We ran HSE on ZnAg2SiTe4 (space group I-4) and found that its calculated Eg^dir is 1.53 eV.
When SnAl2O4F2 (space group Pnma) is calculated with HSE, the calculated Eg^dir is 5.03 eV, the calculated band gap in the presence of spin-orbit coupling is 5.03 eV, the crystal density is 4.51 g cm⁻³ and the formation energy with respect to competing phases is 59 meV atom⁻¹.
We ran HSE on Ba4In2Te2S5 (space group P4/mbm) and found that its calculated Eg^dir is 2.94 eV.
We ran HSE on As2Se3 (space group C2/m) and found that its calculated Eg^dir is 1.14 eV and its calculated band gap in the presence of spin-orbit coupling is 1.03 eV. In the lab, As2Se3 (amorphous) shows an optical gap of 1.73 eV (optical absorption and reflectivity). In the lab, As2Se3 (phase not stated) shows a smallest direct gap of 2.0 eV (single crystal, 300 K, optical absorption).
When Cu2HgIn2S5 (space group Cm) is calculated with HSE, the calculated Eg^dir is 0.75 eV and the calculated band gap in the presence of spin-orbit coupling is 0.74 eV.
We ran r2SCANh on BaY2Se4O12 (space group P-1) and found that its calculated Eg^dir is 5.65 eV, its crystal density is 4.12 g cm⁻³ and its formation energy with respect to competing phases is 29 meV atom⁻¹.
When ZnTeO4 (space group P2/c) is calculated with HSE, the calculated Eg^dir is 3.03 eV.
When LiBeP (space group P4/nmm) is calculated with HSE, the calculated Eg^dir is 2.23 eV, the crystal density is 2.02 g cm⁻³ and the formation energy with respect to competing phases is -131 meV atom⁻¹. Experimentally, LiBeP (P4/nmm) has a density of 1.98 g/cm³ (anti-PbFCl type).
We ran HSE on HgGa4Sb4Te (space group Cm) and found that its calculated Eg^dir is 0.49 eV, its crystal density is 6.04 g cm⁻³ and its formation energy with respect to competing phases is 10 meV atom⁻¹.
We ran HSE on cubic BAs (space group F-43m) and found that its calculated Eg^dir is 4.11 eV and its calculated band gap in the presence of spin-orbit coupling is 1.75 eV. In experiments on it, the smallest direct gap is 4.12 eV (zinc blende, 300 K, spectroscopic ellipsometry) and the band gap is 1.82 eV (zincblende).
When alpha-CdSO4 (space group Pmn21) is calculated with HSE, the calculated Eg^dir is 5.46 eV.
When CuAu-ordered InGaP2 (space group P-4m2) is calculated with HSE, the calculated Eg^dir is 1.82 eV. In the lab, InGaP2 (alloy, F-43m) shows a band gap of 1.9 eV (295 K).
We ran HSE06+D3 on Sn2SrO3 (space group Pnma) and found that its calculated Eg^dir is 2.20 eV, its calculated band gap in the presence of spin-orbit coupling is 2.12 eV, its crystal density is 5.51 g cm⁻³ and its formation energy with respect to competing phases is 166 meV atom⁻¹.
When Zn3Sb2O8 (space group P21/c) is calculated with HSE, the calculated Eg^dir is 3.19 eV.
When CuNaSe2 (space group P21/c) is calculated with HSE, the calculated Eg^dir is 1.30 eV.
When Al2La4O9 (space group P21/c) is calculated with HSE, the calculated Eg^dir is 5.77 eV, the calculated band gap in the presence of spin-orbit coupling is 5.74 eV, the crystal density is 5.30 g cm⁻³ and the formation energy with respect to competing phases is -7 meV atom⁻¹.
We ran HSE on mullite-type Ga4Bi2O9 and found that its calculated Eg^dir is 4.28 eV and its calculated band gap in the presence of spin-orbit coupling is 4.07 eV. In experiments on it, the band gap is 2.75 eV (powder).
We ran HSE on ZrSe2S (space group P21/m) and found that its calculated Eg^dir is 1.39 eV.
We ran HSE on monoclinic MnCuO2 and found that its calculated Eg^dir is 2.49 eV.
We ran HSE on ZrCu2Ba2Se5 (space group C2/m) and found that its calculated Eg^dir is 0.99 eV, its crystal density is 5.82 g cm⁻³ and its formation energy with respect to competing phases is -5 meV atom⁻¹.
When TiMg2O4 (space group P4122) is calculated with HSE, the calculated Eg^dir is 5.23 eV.
We ran HSE on Hf2ThN4 (space group Cmcm) and found that its calculated Eg^dir is 0.92 eV, its calculated band gap in the presence of spin-orbit coupling is 0.43 eV, its crystal density is 11.57 g cm⁻³ and its formation energy with respect to competing phases is -34 meV atom⁻¹.
When LiH2PO4 (space group Pna21) is calculated with HSE, the calculated Eg^dir is 7.62 eV.
When CaGeO3 garnet is calculated with HSE, the calculated Eg^dir is 4.69 eV, the crystal density is 4.39 g cm⁻³ and the formation energy with respect to competing phases is 12 meV atom⁻¹. Measurements on it find a density of 4.44 g/cm³ (garnet).
We ran HSE on TbLi3P2 (space group P-3m1) (remark: 4f levels left out) and found that its calculated Eg^dir is 1.70 eV.
We ran HSE on Be2CdSe3 (space group Fdd2) and found that its calculated Eg^dir is 3.39 eV.
When Rb3Se2S (space group P-62m) is calculated with HSE, the calculated Eg^dir is 2.19 eV.
When rock-salt PbSe (space group Fm-3m) is calculated with HSE, the calculated Eg^dir is 0.72 eV. Measurements on it find a smallest direct gap of 0.29 eV (rocksalt, 300 K).
We ran HSE06+D3 on BiS2 (space group C2/m) and found that its calculated Eg^dir is 1.85 eV, its crystal density is 6.73 g cm⁻³ and its formation energy with respect to competing phases is 3 meV atom⁻¹.
We ran HSE on Ag2CdSiTe3Se (space group Cm) and found that its calculated Eg^dir is 1.14 eV.
We ran HSE on GaDy3O6 (space group Cmc21) (remark: 4f levels left out) and found that its calculated Eg^dir is 5.47 eV and its calculated band gap in the presence of spin-orbit coupling is 5.32 eV.
We ran HSE on In3RbO5 (space group Pnma) and found that its calculated Eg^dir is 3.01 eV and its calculated band gap in the presence of spin-orbit coupling is 3.01 eV.